Computed values

compound & space group & case & functional & remark & result & lab value \\
\hline
Sn₃In₂Ag₂Au₃ & #12 & - & PET-OMat-S (machine-learned potential) & - & bulk modulus K 54 GPa & - \\
ZnGeO3 & Cm & - & GGA-PBE & - & ΔE_f -1.39 eV/atom & - \\
SnLiCsN₂ & #115 & ε_biax = +1% in the (001) plane, all other strains zero & GW (G₀W₀@PBE) & - & calculated E_g 1.01 eV & - \\
cubic HfCaO₃ & - & - & PET-OMat-S (machine-learned potential) & - & atomic volume 13.8 Å³ per atom & - \\
Ga₂InAs₃ & #156 & +1.6% biaxial strain parallel to (10-10) & GFN1-xTB (tight binding) & without LO-TO splitting & top zone-centre optical mode 235 1/cm & - \\
antiperovskite Sc₃BIn & - & - & PET-OMAD-S (machine-learned potential) & - & G_H 47.11 GPa; aggregate Young's modulus Y (VRH) 116.9 GPa; second-order elastic constant C11 156.9 GPa; second-order elastic constant C12 34.23 GPa; second-order elastic constant C44 39.45 GPa; Voigt-Reuss-Hill Poisson ratio ν_VRH 0.241 & - \\
Al6PNAs4 & Pmm2 & - & GGA-PBEsol & - & ΔE_f -0.50 eV/atom & - \\
RuBr₃ & #193 & -1.2% biaxial strain parallel to (0001) & r2SCAN+D3(BJ) & - & atomic volume 25.6 Å³ per atom & unstrained RuBr3 (P63/mcm): volume 26.69 Å³/atom (293 K, diffraction) \\
distorted inverse spinel VCuLiO₄ & - & - & r²SCAN & - & maximum local spin moment 0.652 μB & ordered moment 0.31 μB (orthorhombically distorted inverse spinel, single crystal, for Cu, elastic neutron diffraction) \\
Cs2AgTiF6 & Fm-3m & at 3 GPa & DFT-LDA & - & maximum local spin moment 0.876 μB & - \\
GaIn₂AsSb₂ & #156 & - & DFT-LDA & doubtful & G_H 25.84 GPa; aggregate Young's modulus Y (VRH) 66.63 GPa; second-order elastic constant C11 89.55 GPa; second-order elastic constant C12 37.93 GPa; second-order elastic constant C13 29.35 GPa; second-order elastic constant C33 102.5 GPa & - \\
wurtzite InAs & #186 & -0.5% biaxial strain parallel to (11-20) & GGA-PBEsol & - & ε_⊥ (normal to the (11-20) plane) 0.421 % & - \\